CoAgSrAs2 [P4/nmm, #129], (1 0 0) facet, t_film = 4.4 Å; vdW-DF-C09; work function: 3.04 eV
Al3Pt3PdGe [P1, #1]; PBE; density of states within about 0.4 eV of the Fermi level: 0.234 states/eV per atom
orthorhombic SnS [Pnma, #62], (1 1 0) facet, t_film = 3.8 Å; rev-vdW-DF2 (remark: doubtful: it includes the strain energy of another functional's geometry); surface energy: 0.40 J/m²
rhombohedral Sb2Se3, two-dimensional (2D) nanosheet, 2 layers thick; r2SCAN+D4; cleavage energy: 0.26 J/m²
ordered PtSe1.5Te0.5 [P3m1, #156]; PW91; density of states within about 0.2 eV of the Fermi level: 0.309 states/eV per atom
Sn3S4Se2 [Cm, #8]; PBE+D3(BJ); volume: 23.6 Å³ per atom
AlCo2Si2 [P-3m1, #164]; PBE; density of states within about 0.2 eV of the Fermi level: 0.291 states/eV per atom
Al2GaBAs4 [Pm, #6], neutral As vacancy (site 4 of 4), supercell size: 32 atoms; PBE+D3; net spin moment of the cell: 0.974 μB; largest spin moment on one atom: 0.378 μB
Si5C [Imm2]; PBEsol; density of states within about 0.4 eV of the Fermi level: 0.090 states/eV per atom
Cu2Co [C2/m, #12], (1 0 0) facet, t_film = 12.2 Å; PBE; density of states within about 0.2 eV of the Fermi level: 0.979 states/eV per atom; spin polarisation near the Fermi level: -62.22 %; largest spin moment on one atom: 1.572 μB
SnCs4GeI7Cl5 [P1, #1]; LDA (remark: doubtful: it includes the strain energy of another functional's geometry); energy of formation: -1.40 eV per atom
HP3-SiS2, (1 1 0) facet, t_film = 13.3 Å; LDA; electron affinity: 4.59 eV
InKS2 [R-3m, #166], (11-20) facet, t_film = 5.9 Å; r2SCAN; electron affinity: 2.60 eV
WNb3 [Fm-3m, #225]; PET-MAD-S 1.6 (machine-learned potential); energy of formation: -0.01 eV per atom
ScInAl2N4 [P3m1], neutral Sc vacancy, 32-atom cell; r2SCAN0 (remark: doubtful); theoretical widest gap near the Fermi level: 2.191 eV
3R-MoS2, two-dimensional (2D) nanosheet, 1 layer thick; HSE06@PBE; theoretical smallest direct gap: 2.204 eV
ordered Si1.5Ge0.5C [I-4m2, #119]; LDA (remark: doubtful: it includes the strain energy of another functional's geometry); energy of formation: 0.18 eV per atom
MgO; HSE06@PBE; theoretical band gap: 6.24 eV [observed: band gap = 8.0 eV (rock-salt, approximate value)]
GeSi5 [P2/m, #10], neutral Si vacancy (site 3 of 5), 24-atom supercell, Si-rich conditions; PBEsol (remark: doubtful: it includes the strain energy of another functional's geometry); defect formation energy: 3.01 eV
ordered Ge0.25Si0.75O2 [P-4, #81], B at the Si position (site 2 of 2), on 1 of 6 sublattice sites; PET-OMat-S (machine-learned potential); substitution energy: 3.97 eV
Mg4CdZnO6 [P-3m1], Al substituting for Zn, 1 in 4; PBEsol; lattice constant a: 3.037 Å; lattice constant c: 15.09 Å; mean distance from the doped site to its 6 nearest neighbours: 1.987 Å; change in volume per atom: 0.363 %
Cd3Se2Te [P63mc, #186], Zn at the Cd position (next to 4 Se), on 1 of 18 sublattice sites; r2SCAN; lattice constant a: 4.419 Å; lattice constant c: 21.68 Å; mean distance from the doped site to its 4 nearest neighbours: 2.509 Å; change in volume per atom: -1.317 %
bulk Janus 3R-MoSSe, two-dimensional (2D) nanosheet, 1 layer thick; LDA (remark: doubtful); electron affinity: 3.84 eV
SnZnCdNi [P3m1, #156]; SevenNet-l3i5 (machine-learned potential); elastic constant C44: 12.70 GPa; Poisson's ratio (Hill average): 0.380; longitudinal speed of sound in a polycrystal: 3.252 km/s; transverse speed of sound in a polycrystal: 1.430 km/s; elastic Debye temperature: 178.1 K
TaPbS2 [P63/mmc], (11-20) surface, 5.1 Å film; PBEsol (remark: doubtful); density of states within about 0.2 eV of the Fermi level: 0.454 states/eV per atom
SnTiSe4 [C2/m, #12]; PBE+D3(BJ); volume: 23.2 Å³ per atom
ordered Ga0.5Al0.5Bi [P3m1, #156], (11-20) facet, t_film = 4.5 Å; RPBE; electron affinity: 3.44 eV
Mg3As2 [C2/m, #12]; PBE; lattice constant a: 7.430 Å; lattice constant b: 4.300 Å; lattice constant c: 6.763 Å; density: 3.424 g/cm³; mean distance to the nearest neighbour: 2.685 Å; mean distance from As to its 7 nearest neighbours: 2.778 Å [observed: Mg3As2 (Mn2O3 type, Ia-3): density = 3.148 g/cm³]
Zn2MgSi3N6 [Cm, #8]; rev-vdW-DF2; mean electron mass: 0.25 electron masses
TiFe2O5 [Cmcm, #63]; PBE (remark: not the ground state); lattice constant a: 3.731 Å; lattice constant b: 10.01 Å; lattice constant c: 10.14 Å; density: 4.203 g/cm³; mean distance to the nearest neighbour: 1.929 Å; shortest distance between two atoms: 1.890 Å [observed: a = 3.732, b = 9.812 Å (pseudobrookite, orthorhombic, Fe/Ti disordered, single crystal, Cmcm setting, diffraction, on the paper's own axes), density = 4.39 g/cm³ (pseudobrookite)]
Ti2HfN3 [I4/mmm, #139], neutral Ti antisite on the Hf site, 30-atom supercell, referenced to the pure elements; PET-OMAD-S (machine-learned potential); defect formation energy: -0.05 eV
WMoGeSi3 [P4mm], In substituting for Ge, 1 in 4; PBEsol; density of states within about 0.4 eV of the Fermi level: 0.198 states/eV per atom